At the r²SCAN level, Cu$_{2}$Al$_{3}$ [P$\bar{3}$m1, No. 164] shows a unit-cell parameter a of 4.101 Å, a lattice parameter c of 4.991 Å, a density of 4.751 g/cc and a mean nearest-neighbour distance of 2.456 Å. Measurements on Cu2Al3 (P-3m1) find a = 4.106, c = 5.094 Å (powder).